Computed values

crystal, space group, case, method, remark, result, observed
SbAlSe3, "R3m, no. 160", -, HSE06+D3, -, softest optical mode frequency at q = 0 (negative if unstable) 53.36 cm-1, -
FeIr2Rh, I-4m2, at 6 GPa, LDA (VWN), -, net magnetic moment μ 0.6 μB per atom, -
potassium calcium indium bromide KCa2InBr6, "R3, no. 146", -, MACE-MPA-0 (machine-learned potential), -, ΔE_f -1.9 eV per atom, -
In3P2As, "C222, no. 21", -, PBEsol, -, ΔE_f -0.2 eV per atom, -
silver gallium aluminum oxide Ag2GaAlO4, "Pmma, no. 51", -, PET-OMAD-S (machine-learned potential), without LO-TO splitting, highest-frequency Γ mode without LO–TO splitting 710 cm-1, -
Sc2ZnSiO6, R3, -, LDA+U, -, average electron effective mass 1.93 m_e, -
RbIO3, "Pmn21, no. 31", on the lattice of CsIO3, GW (G0W0 from r2SCAN), -, computed lowest direct bandgap 4.696 eV; median ħω of optical transitions 9.351 eV, unstrained RbIO3 (R3m): optical gap 4.0 eV (at an unstated temperature)
calcium gallium oxide Ca3GaO, "Pm-3m, no. 221", +1.6% biaxial strain in the (001) plane, HSE06, -, density of states within about 0.2 eV of the Fermi energy 0.505 states/eV per atom, -
Sc-Hf-Zr compound ScHf3Zr, "Cm, no. 8", -, PET-OMAD-S (machine-learned potential), -, volume 22 Å³ per atom, -
InGaAl2Sb2As2, "Cm, no. 8", -, r2SCAN, -, ΔE_f -0.4 eV per atom, -
Sr3Al2Se6, I4/mmm, -, PBEsol, -, ΔE_f -1.4 eV per atom, -
aluminum indium selenide AlIn3Se4, "Pm-3m, no. 221", -, r2SCAN+SOC, -, density of states within about 0.4 eV of the Fermi energy 0.440 states/eV per atom, -
Cs4SiGeS6, Cm, at 2 GPa, PBEsol, -, volume 30 Å³ per atom, -
Y2S2Te, "P-3m1, no. 164", -, r2SCAN, -, computed electronic band gap 1.9 eV, -
Pd-Cu compound Pd3Cu, "P63/mmc, no. 194", -, EAM (force field), -, volume 14 Å³ per atom, -
In2Ga3As4P, I-4m2, -, HSE06, -, average electron effective mass 0.05 m_e, -
CsRbK2BeAs2, "R3m, no. 160", -, HSE06, -, volume 38 Å³ per atom, -
TaVIn, Imma, -, r2SCAN, -, density ρ 11.07 g/cc; mean nearest-neighbour (NN) spacing 2.736 Å; a 5.057 Å; length of lattice vector b 5.413 Å; cell length c 7.600 Å; mean distance between the indium site and the 6 closest atoms 2.671 Å, -
manganese silicide Mn3Si, "Pm-3n, no. 223", -, PET-OMat-S (machine-learned potential), -, shear modulus (VRH average) 122.0 GPa; polycrystalline Young's modulus (Hill) 303.8 GPa; second-order elastic constant C11 374.3 GPa; second-order elastic constant C12 111.1 GPa; second-order elastic constant C44 115.9 GPa; ν_H 0.245, -
Sn2PtS6, C2/m, -, revPBE0+SOC, -, computed lowest direct bandgap 2.845 eV, -
Sc-Zr-Ru-Cu compound ScZrRuCu, "F-43m, no. 216", on the lattice of ScZrRuIr, revTPSS, -, density of states within about 0.2 eV of the Fermi energy 0.659 states/eV per atom, -
PdPt2Al3, P4/mmm, -, r2SCAN, -, density ρ 11.14 g/cc; mean nearest-neighbour (NN) spacing 2.649 Å; a 3.077 Å; cell length c 9.092 Å; mean distance between the platinum site and the 8 closest atoms 2.651 Å, -
Si3GeO8, P1, -, HSE06, -, volume 16 Å³ per atom, -
cadmium tin selenide Cd4SnSe5, "I4/mmm, no. 139", -, PBEsol, -, second-order elastic constant C33 128.3 GPa; second-order elastic constant C44 24.96 GPa; ν_H 0.309; polycrystalline longitudinal elastic wave velocity v_l 3.913 km s⁻¹; transverse wave speed c_T in a polycrystalline solid 2.056 km s⁻¹; elastic-constant Debye temperature T_D 240.7 K, -
Ti3S3Se2Te, "R3, no. 146", on the lattice of Hf3S3Se2Te, r2SCAN+D3(BJ), without LO-TO splitting, highest-frequency Γ mode without LO–TO splitting 309 cm-1, -
zirconium zinc silicide ZrZnSi, "P-6m2, no. 187", -, r2SCAN, -, density of states within about 0.2 eV of the Fermi energy 0.136 states/eV per atom; directionally averaged bare plasma frequency 2.384 eV; ω_p (basal plane) 2.280 eV; intraband plasma frequency ω_p (E ∥ c) 2.579 eV; direction-averaged ρλ 47.96 10⁻¹⁶ Ω m²; ρ_0λ within the basal plane 51.46 10⁻¹⁶ Ω m², -
Ca-Ag-Ga compound CaAg5Ga, "I-4m2, no. 119", -, HSE06, -, volume 20 Å³ per atom, -
InGa2As2Sb, "P3m1, no. 156", -, r2SCAN, -, a 4.214 Å; cell length c 10.44 Å; density ρ 5.440 g/cc; mean nearest-neighbour (NN) spacing 2.548 Å, -
K4Na2AsP, "P-6m2, no. 187", -, HSE06, -, ΔE_f -0.4 eV per atom, -
CoPd5GeSi2, "Amm2, no. 38", -, PBEsol, -, volume 14 Å³ per atom, -
Ti-Ga-Al compound TiGa2Al, "I4/mmm, no. 139", -, TM, -, density of states within about 0.2 eV of the Fermi energy 0.395 states/eV per atom; Fermi velocity averaged over the Fermi surface 5.023 10⁵ m/s, -
Sc2CoAg, P4/mmm, at 1.5 GPa, HSE06, -, net magnetic moment μ 0.3 μB per atom, -